Simulation summary

[PBEsol] CuIr2Y2 (Immm, No. 71), uniaxially strained by -1.5% along [010]: DOS near E_F (about ±0.2 eV) = 0.639 states/eV per atom, strain energy = 1.920 meV/atom, uniaxial tensile stress (negative in compression) = -2.114 GPa
[r2SCAN] CuPd5Ti2 (I4/mmm, No. 139), under biaxial strain of -1.2% in the (001) plane: lowest Γ-point phonon frequency excluding acoustic modes (imaginary reported as negative) = 85.60 cm-1
[r2SCAN] Ga2InSb3 (Cmc21, No. 36): ρ_calc = 5.559 g/cm^3, average nearest-neighbour interatomic distance = 2.682 Å, lattice constant a = 4.417 Å, b = 22.99 Å, cell length c = 7.290 Å, average nearest-neighbor distance around Sb (CN = 4) = 2.718 Å
[LDA] magnesium telluride (MgTe) (R3m, No. 160), pressure: 2 GPa: theoretical minimum direct band gap = 2.628 eV [measured: MgTe (F-43m) at ambient pressure: band gap = 3.5 eV (quoted in the Experimental column of Table 1)]
[r2SCAN+D3(BJ)] SSe5TiZr2 (Cm, No. 8), pressure: 1 GPa: lowest Γ-point phonon frequency excluding acoustic modes (imaginary reported as negative) = 61.10 cm-1
[r2SCAN] O8ScSr2Y3 (Pmn21, No. 31): average electron effective mass = 0.82 m₀
[r2SCAN+SOC] alpha-O4Sr2V (I4/mmm, No. 139), (001) plane strained biaxially by +3%, remaining dimensions unchanged: DOS near E_F (about ±0.2 eV) = 0.424 states/eV per atom, maximum local spin moment = 1.007 μ_B, maximum on-site orbital magnetic moment (absolute value) = 0.040 μ_B
[HSE06] sodium nitrate (NaNO3) (Pmmn, No. 59): theoretical minimum direct band gap = 5.246 eV
[PET-OMat-S (machine-learned potential)] ordered Sb2Se0.5Te2.5 (C2/m, No. 12): lowest Γ-point phonon frequency excluding acoustic modes (imaginary reported as negative) = -49.18 cm-1
[HSE06] NiAlP (F-43m): DOS near E_F (about ±0.2 eV) = 0.103 states/eV per atom
[PBEsol] AlAs2B (R3m, No. 160), under biaxial strain of -1% in the (0001) plane: perpendicular strain ε_⊥ along the (0001) normal = 0.391 %
[r2SCAN] Ga4Pt2ScSr (Amm2, No. 38): electron-phonon interaction constant lambda = 0.631, electron MFP at 300 K = 4.030 nm
[r2SCAN] Ba4GeS4Se4Si (Pm, No. 6), uniaxially strained by -0.75% along [010]: lowest Γ-point phonon frequency excluding acoustic modes (imaginary reported as negative) = 49.64 cm-1, average high-frequency dielectric constant = 4.829, polarization-averaged long-wavelength refractive index = 2.197
[PBEsol] K2FeGeTe4 (I-42m), +0.5% uniaxial strain along [001]: V/N = 31.1 Å³ per atom
[r2SCAN0] NaO8ScW2 (I-4, No. 82): theoretical E_g = 6.05 eV
[HSE06] AgAlY2 (Fm-3m, No. 225): V/N = 24.3 Å³ per atom
[r2SCAN] orthorhombic potassium niobate, under biaxial strain of -2.4% in the (001) plane: V/N = 12.6 Å³ per atom [measured: unstrained KNbO3 (Amm2): volume = 12.94 Å³/atom (diffraction)]
[HSE06] MgYSiGe2 (P3m1): DOS near E_F (about ±0.2 eV) = 0.255 states/eV per atom, elastic stiffness coefficient c11 = 75.01 GPa, elastic stiffness coefficient c12 = 88.12 GPa, elastic stiffness coefficient c13 = 40.48 GPa, elastic stiffness coefficient c33 = 109.2 GPa, elastic stiffness coefficient c44 = 40.62 GPa
[HSE06] L12 CrNi3 (Pm-3m, No. 221) (remark: doubtful): heat of formation = 0.07 eV per atom
[HSE06] CPTi2 (P63/mmc, No. 194): heat of formation = -1.16 eV per atom
[r2SCAN-L] AlCu2Ir (P2/m, No. 10) (remark: doubtful: it includes the strain energy of another functional's geometry): heat of formation = -0.34 eV per atom
[PET-OMat-S (machine-learned potential)] PbSn3SeS3 (Amm2): Γ-point frequency of the computational cell's topmost phonon branch = 211.1 cm-1
[PET-MAD-S 1.6 (machine-learned potential)] LaAu4In2 (I4/mmm): elastic stiffness coefficient c44 = 13.87 GPa, Hill-averaged Poisson ratio = 0.391, longitudinal wave velocity of the polycrystalline aggregate = 3.022 km s⁻¹, transverse sound velocity v_t of the polycrystalline aggregate = 1.279 km s⁻¹, θ_D from elastic constants = 155.7 K
[LDA] TiSi2-type Al2Ru, under biaxial strain of -3% in the (001) plane (remark: without LO-TO splitting): highest optical phonon frequency at Γ = 489 cm-1
[SCAN+rVV10] In2Ga2Al3As7 (R3m): theoretical minimum direct band gap = 0.514 eV
[MACE-MPA-0 (machine-learned potential)] Cu2NiP4PtSr4 (Imm2, No. 44), under biaxial strain of -1% in the (001) plane (remark: without LO-TO splitting): highest optical phonon frequency at Γ = 290 cm-1
[LDA] IrB2 (P63/mmc): heat of formation = -0.06 eV per atom
[rVV10] germanium monoxide (GeO) (Imm2, No. 44), pressure: 1 GPa: V/N = 18.3 Å³ per atom
[PBEsol] AgAl2Zr2 (P4/mbm, No. 127): bulk modulus B = 115 GPa
[MACE-MPA-0 (machine-learned potential)] Al2CuPd (P4/mmm, No. 123): G_VRH = 35.36 GPa, Young's modulus E in the Hill approximation = 97.85 GPa, elastic stiffness coefficient c11 = 221.5 GPa, elastic stiffness coefficient c12 = 63.54 GPa, elastic stiffness coefficient c13 = 134.5 GPa, elastic stiffness coefficient c33 = 153.1 GPa
[HSE06] Ta3VW4 (Cmmm, No. 65): DOS near E_F (about ±0.2 eV) = 0.643 states/eV per atom
[vdW-DF3-opt1] cuprous oxide (Cu2O) (Pn-3m, No. 224): theoretical minimum direct band gap = 0.629 eV [measured: band gap = 2.17 eV (cubic, 298 K)]